With r2SCAN+D3(BJ), we obtain for Hf2SnS5Se [P3m1] a conduction-band effective mass of 0.52 m₀.
With r2SCAN+D3(BJ), we obtain for Hg6Se5S [C2] a formation energy per atom of -0.26 eV per atom.
Calculations on Mg3RhCu2 [P4/mmm] with PET-OMAD-S (machine-learned potential) yield a C44 of 63.66 GPa, a Hill-averaged Poisson ratio of 0.289, a longitudinal sound velocity v_l (polycrystalline) of 4.950 km s⁻¹, an aggregate shear-wave velocity V_S of 2.699 km s⁻¹ and a Debye temperature derived from elastic moduli of 363.9 K.
Calculations on V2CuRuNi2Ga2 [C222] with HSE06 yield a volume per atom of 12.5 Å^3/atom.
With SevenNet-0+D3(BJ) (machine-learned potential), we obtain for bismuth niobate [P2/c] a G_Hill of 45.03 GPa, an aggregate Young's modulus Y (VRH) of 118.9 GPa, a Hill-averaged Poisson ratio of 0.321, a longitudinal sound velocity v_l (polycrystalline) of 4.757 km s⁻¹, an aggregate shear-wave velocity V_S of 2.445 km s⁻¹ and a Debye temperature derived from elastic moduli of 342.8 K.
Experiment gives unstrained CoPt (P4/mmm) a volume of 13.34 Å³/atom (diffraction). With r2SCAN, we obtain for L10 CoPt (+2% strain applied along the [001] axis) a volume per atom of 13.5 Å^3/atom.
Calculations on ZrSnPtS6 [P3m1] (applied [1-100]–[0001] shear of +2.25%) with r2SCAN+D3(BJ) yield a lowest optical-branch frequency at the BZ center (negative for an imaginary mode) of 21.04 cm^-1.
With MACE-MPA-0 (machine-learned potential), we obtain for calcium selenide [F-43m] a volume per atom of 36.5 Å^3/atom.
With MS-PBEl, we obtain for Heusler ScCu2In (+2% (001) biaxial strain, out-of-plane dimension fixed) a mean density of states in a window of roughly ±0.2 eV centred on E_F of 0.372 states/eV per atom, an average v_F of 6.210 10⁵ m/s, an energy relative to the unstrained structure of 5.750 meV per atom and a mean in-plane stress (negative in compression) of 4.102 GPa.
Calculations on ZnCdGa4O8 [C2/m] (applied [001]–[010] shear of +1.2%) with B3LYP yield a calculated bandgap energy of 3.05 eV.
Calculations on KNa2CuO2 [I4/mmm] with PBEsol yield a volume per atom of 16.2 Å^3/atom.
Calculations on V2Cu3Pd3 [C222] with r2SCAN (remark: not the ground state) yield an average distance between Cu and its 12 nearest neighbours of 2.668 Å.
Measurements on GaP (P63mc) find a band gap of 2.19 eV (nanostructure, film, 10 K, photoluminescence excitation). Calculations on 2H-gallium(III) phosphide ((11-20) in-plane biaxial strain of -1.5%) with HSE06 yield a calculated smallest direct gap of 2.060 eV.
Calculations on LaNi2In [R-3m] with PBEsol yield a Debye temperature derived from elastic moduli of 246.9 K.
With HSE06, we obtain for TiW3 [P4/mmm] a volume per atom of 15.8 Å^3/atom.
With LDA, we obtain for Sc2AuIn [P4/mmm] (P = 1 GPa) a volume per atom of 19.3 Å^3/atom.